Calculated properties

Heusler Ni$_2$MnSn (Fm$\bar{3}$m, no. 225) by DFT-r2SCAN -> formation energy -0.23 eV per atom; vs observed: formation enthalpy -119 kJ/mol (give or take 0.03, by high-temperature direct reaction calorimetry)
AgBiP$_2$Se$_6$ (R$\bar{3}$, no. 148) by DFT-PBEsol -> theoretical E$_g$ (direct) 1.36 eV; vs observed: smallest direct gap 1.67 eV (20 K, micro-thermoreflectance)